Simulation summary

compound; space group; case; method; remark; result; measured
AlIrLu; P-62m; -; optPBE-vdW; -; density of states within about 0.2 eV of the Fermi energy 0.632 states/eV per atom; -
NiScNSe; P4/mmm; -; DFT (PBEsol); -; enthalpy of formation -0.68 eV/atom; -
Au7V5; C2/m; -; DFT (PBEsol); -; Au-site bond length averaged over the 12 nearest neighbours 2.799 Å; -
Bi2FeCoO8; Cmmm; -; r2SCAN meta-GGA; -; maximum first-shell Bi–neighbour separation r_max 2.155 Å; -
PbB2ZrO6; R-3; at 12 GPa; HSE06 hybrid DFT; -; ΔV/V_0 -9.176 %; -
C2H8ClNOGe; P-1; at 4.5 GPa; DFT-LDA; -; electron effective mass 1.17 m0; -
CoV3P4; Pm; -; DFT (PBEsol); -; mean atomic volume 12.5 Å³/atom; -
Co3Ru4Re; Cmm2; at 1.5 GPa; DFT (PBEsol); -; "density of states within about 0.2 eV of the Fermi energy 1.159 states/eV per atom; near-E_F spin polarization 0.21 %; max. atomic spin moment m_s 0.473 Bohr magnetons"; -
Ga2In3As2Sb3; C2; -; PET-MAD-S 1.6 (machine-learned potential); -; B_0 49 GPa; -
wurtzite AlN; -; +1.5% shear, axes [1-100] and [11-20]; DFT (PBEsol); -; "hole effective mass (harmonic mean over directions) 0.681 m0; E(ε) − E(0) 0.892 meV atom⁻¹; shearing stress 1.825 GPa"; -
Pb4H6Cl10Si4; P-1; at 4.5 GPa; DFT-LDA; -; hole effective mass (harmonic mean over directions) 0.636 m0; -
C6H16B2Cl4N2; P-1; +1.5% equibiaxial strain in (001); HSE06+D3; -; calculated VBM–CBM gap 7.43 eV; -
trirutile VTa2O6; -; +2% equibiaxial strain in (100); mBEEF; not the ground state; net magnetic moment μ 0.33 μB per atom; -
Mn3Ga; Fm-3m; -; BEEF-vdW; "not the ground state; doubtful"; mean atomic volume 12.0 Å³/atom; -
Ir2MnGa; P4/mmm; parallel spin configuration; r2SCAN meta-GGA; -; "density of states within about 0.4 eV of the Fermi energy 0.417 states/eV per atom; max. atomic spin moment m_s 3.673 Bohr magnetons"; -
Ag2Ir2Ca3SrN2; Fmmm; -; r2SCAN meta-GGA; -; density of states within about 0.4 eV of the Fermi energy 0.367 states/eV per atom; -
ZrTiCo2; Fm-3m; -2.4% biaxial strain in the (111) plane, other dimensions held; N12; -; "density of states within about 0.2 eV of the Fermi energy 1.249 states/eV per atom; mean carrier speed at the Fermi energy 3.104 10⁵ m/s; near-E_F spin polarization -8.05 %; max. atomic spin moment m_s 0.337 Bohr magnetons; E(ε) − E(0) 18.31 meV atom⁻¹; average in-plane normal stress (+ tensile, − compressive) -8.390 GPa"; -
Co2Ru2NbTa; Imm2; -; DFT (PBEsol); -; density of states within about 0.2 eV of the Fermi energy 1.337 states/eV per atom; -
PtBr2; Pa-3; -; DFT (PBEsol); -; mean atomic volume 21.8 Å³/atom; -
GaCr2N; R3m; nonmagnetic calculation; DFT (PBEsol); -; "density of states within about 0.4 eV of the Fermi energy 1.069 states/eV per atom; ΔE vs. ferromagnetic start 2.66 meV per Cr atom"; -
Sn2AuNi3; P3m1; -; DFT (PBEsol); -; enthalpy of formation -0.17 eV/atom; -
Zn5MgSe6; P3m1; -; DFT (PBEsol); -; "calculated density 4.964 g/cm³; mean nearest-neighbour distance 2.449 Å; a-axis lattice constant 4.015 Å; c-axis lattice parameter 19.77 Å; Se-site bond length averaged over the 4 nearest neighbours 2.463 Å"; -
AlGa3Au2Ca2; Cm; uniaxial strain ∥ [100]: +1.2%; r2SCAN meta-GGA; -; "a-axis lattice constant 10.45 Å; unit cell dimension b 4.453 Å; c-axis lattice parameter 6.791 Å; calculated density 7.463 g/cm³; mean nearest-neighbour distance 2.734 Å; smallest first-neighbour distance of aluminum 2.628 Å"; -
CdK2SiTe4; Fmm2; -; AM05; doubtful: it includes the strain energy of another functional's geometry; E − E(I-42m order, 100% unlike pairs) 27.72 meV atom⁻¹; -
ScSiSe3; R-3; +1.5% equibiaxial strain in (0001); r²SCANh; -; calculated VBM–CBM gap 2.13 eV; -
InCo6O8; Fm-3m; -; PBEsol+SOC; -; calculated VBM–CBM gap 0.00 eV; -
chalcopyrite ZnGeAs2; -; -; r²SCAN0; -; calculated VBM–CBM gap 1.81 eV; band gap 1.15 eV
L12 Pt3Mn; -; -; revTPSS; -; "density of states within about 0.2 eV of the Fermi energy 0.747 states/eV per atom; mean carrier speed at the Fermi energy 4.211 10⁵ m/s; near-E_F spin polarization 23.22 %; max. atomic spin moment m_s 3.736 Bohr magnetons"; ordered moment 3.6 μB (for Mn)
high-temperature hexagonal Al2BaO4; -; uniaxial strain ∥ [0001]: +2.4%; HSE06 hybrid DFT; -; avg. transverse strain ε_T -0.542 %; -
Ru3MnLa2As4; P-4m2; -; DFT (PBEsol); -; calculated VBM–CBM gap 0.00 eV; -
Mn2NiIn3; P4/mmm; +1% biaxial strain in the (110) plane; r2SCAN meta-GGA; -; net magnetic moment μ 1.14 μB per atom; -
Pt6Rh2CoSc3; C2/m; -3.6% equibiaxial strain in (001); HSE06 hybrid DFT; -; mean atomic volume 14.6 Å³/atom; -